Calculated properties

According to CHGNet 0.3.0 (machine-learned potential), Mn$_2$FeNi in #10 (biaxial ε$_∥$ = -1.6%, (001) plane) has a volume of 10.5 Å³ per atom.
At the GGA-PBEsol level, ferroelectric lithium metaniobate (-2% uniaxial deformation along [11$\bar{2}$0]) shows an orientationally averaged effective hole mass (harmonic average) of 1.803 m_0, a strain energy per atom of 2.485 meV/atom and a stress along the uniaxial loading direction (positive for tension) of -3.500 GPa.
At the HSE06@PBE level, moganite (silicon(IV) oxide) (+2% uniaxial deformation along [001]) shows a theoretical minimum direct energy gap of 7.923 eV. Measurements on unstrained SiO2 (P42/mnm) find an optical gap of 8.75 eV (single crystal, 290 K, optical absorption threshold).
According to revPBE, InScN2 in C2/m has a heat of formation of -0.61 eV/atom.
At the rev-vdW-DF2 level, GaSBr in Pmmn shows a volume of 23.1 Å³ per atom.
According to PET-MAD-S 1.6 (machine-learned potential), CaCd$_4$La in #216 (remark: without LO-TO splitting) has an ω$_{max}$(Γ) of 173 cm^-1.
According to r²SCAN, Sc2InAl3N6 in Cm has a lattice constant a of 10.11 angstrom, a lattice constant b of 3.047 angstrom, a c of 8.762 angstrom, a crystal density of 5.030 g cm⁻³, an avg. NN distance r$_{NN}$ of 2.072 angstrom and a lattice angle β of the conventional cell of 115.2 deg.
According to PBE+D3(BJ), ordered Ta$_{0.5}$Nb$_{0.5}$S$_{1.5}$Se$_{0.5}$ in #156 (biaxial ε$_∥$ = -0.8%, (0001) plane) has a volume of 19.1 Å³ per atom.
At the rev-vdW-DF2 level, Sn$_2$PI in #26 shows a lattice constant a of 4.084 angstrom, a lattice constant b of 5.074 angstrom, a c of 12.04 angstrom, a crystal density of 5.261 g cm⁻³, an avg. NN distance r$_{NN}$ of 2.734 angstrom and a minimum first-shell coordination distance d$_{min}$ of Sn of 2.538 angstrom.
According to PBE+D3(BJ), CdZnSiO4 in Imma (remark: doubtful) has an orientationally averaged effective hole mass (harmonic average) of 1.515 m_0.
At the GGA-PBEsol level, LiBaLaTeO$_6$ in #216 shows a conduction-band effective mass of 1.03 m_0.
At the GGA-PBEsol level, ZrTiO4 in P-4m2 (at 2.5 GPa) (remark: doubtful) shows a conduction-band effective mass of 0.97 m_0.
At the HSE level, a 2D sheet of ordered WSe$_{1.5}$Te$_{0.5}$ (remark: doubtful) shows a conduction band minimum below the vacuum level of 3.23 eV.
According to GGA-PBE, Sr2TaTiO6 in Fm-3m (remark: doubtful: it includes the strain energy of another functional's geometry) has a heat of formation of -3.02 eV/atom.
At the HSE level, Ge$_2$BiSbTe$_5$ in #160 (remark: doubtful: the step to a band edge, which was taken from another method's bands, may not hold here) shows a theoretical minimum direct energy gap of 0.442 eV.
According to DFT-LDA, CoNiCu2 in Pmm2 (+1% uniaxial strain along [001]) has a D(E) averaged from about 0.2 eV below to about 0.2 eV above E$_F$ of 1.106 states/eV per atom, an average Fermi velocity of 2.397 10⁵ m/s, an electron spin polarization in an energy window around E$_F$ of -64.33 % and a largest single-site spin moment (m$_{max}$) of 1.647 Bohr magnetons.
At the GGA-PBEsol level, ordered Hf$_{0.25}$Zr$_{0.5}$Ti$_{0.25}$O$_2$ in #121 (biaxial ε$_∥$ = -2%, (110) plane) shows a strain component in the direction normal to (110) of 2.583 %.
According to GGA-PBEsol, Ti$_4$NiP in #124 (biaxial ε$_∥$ = +1.5%, (100) plane) (remark: doubtful) has an average in-plane stress (tensile positive) of 2.935 GPa.
At the GW (G0W0 from PBE) level, rock-salt CsF in Fm-3m shows a theoretical electronic band gap of 8.22 eV. Experiment gives CsF (Fm-3m) a band gap of 10.0 eV.
According to GGA-PBEsol, CdMg2ZnS3Se in Cm (+2.4% biaxial strain in the (001) plane) has a conduction-band effective mass of 0.18 m_0.
According to DFT-LDA, CdI2-type hafnium(IV) selenide (biaxial ε$_∥$ = -0.5%, (0001) plane) (remark: without LO-TO splitting) has an ω$_{max}$(Γ) of 222 cm^-1.
At the GGA-PBE level, ordered K$_{0.5}$Li$_{0.5}$Ta$_{0.5}$Nb$_{0.5}$O$_3$ in #5 (constrained to the LiAgTaNbO$_6$ lattice) shows an avg. NN distance r$_{NN}$ of 2.003 angstrom and a ⟨d⟩ from the K site to its 7 NNs of 2.626 angstrom.
According to GGA-PBE, ZrW4Ti3Si8 in Pm (+1.5% uniaxial strain along [100], other dimensions held) has an avg. NN distance r$_{NN}$ of 2.530 angstrom, a minimum first-shell coordination distance d$_{min}$ of Si of 2.487 angstrom and a d$_{max}$ from Si to its first coordination shell of 3.080 angstrom.
At the LAK level, PbCaTi$_2$O$_6$ in #160 (biaxial ε$_∥$ = -3%, (0001) plane) shows a theoretical minimum direct energy gap of 3.007 eV.
According to GGA-PBEsol, B$_2$AsSb in #156 has a heat of formation of 0.25 eV/atom.
At the DFT-LDA level, ordered ZnS$_{0.6}$Se$_{0.4}$ in #160 shows a lattice constant a of 3.826 angstrom, a c of 47.01 angstrom, a crystal density of 4.857 g cm⁻³, an avg. NN distance r$_{NN}$ of 2.328 angstrom, a minimum first-shell coordination distance d$_{min}$ of Se of 2.379 angstrom and a d$_{max}$ from Se to its first coordination shell of 2.415 angstrom.
At the DFT-LDA level, GaAl$_5$P$_3$Sb$_3$ in #8 (-1% uniaxial deformation along [010]) shows a lattice constant a of 21.25 angstrom, a lattice constant b of 4.042 angstrom, a c of 7.125 angstrom, a crystal density of 3.816 g cm⁻³, an avg. NN distance r$_{NN}$ of 2.430 angstrom and a minimum first-shell coordination distance d$_{min}$ of P of 2.354 angstrom.
At the GGA-PBE level, Li$_2$PbIn in #123 (P4/mmm configuration, 67% heteroatomic pairs) shows a lattice constant a of 5.002 angstrom, a c of 3.410 angstrom, a crystal density of 6.537 g cm⁻³ and an avg. NN distance r$_{NN}$ of 3.027 angstrom.
At the HSE level, CuP2BiSe6 in P-31c (+1.5% uniaxial strain along [11-20]) shows a theoretical electronic band gap of 1.52 eV. In the lab, unstrained CuP2BiSe6 (P-31c) shows a band gap of 1.2 eV (powder, 295 K, diffuse reflectance).
According to PET-OMat-S (machine-learned potential), wurtzite aluminium nitride (-0.8% uniaxial deformation along [0001]) has a strain energy per atom of 0.751 meV/atom and a stress along the uniaxial loading direction (positive for tension) of -2.691 GPa.
At the HSE06@PBE level, a 2D sheet of SnPbBi$_4$Te$_8$ (remark: doubtful) shows a conduction band minimum below the vacuum level of 5.06 eV.
At the GGA-PBE level, Hf$_3$Mo$_2$N$_5$ in #71 (constrained to the Hf$_3$Ti$_2$N$_5$ lattice) shows a theoretical electronic band gap of 0.00 eV.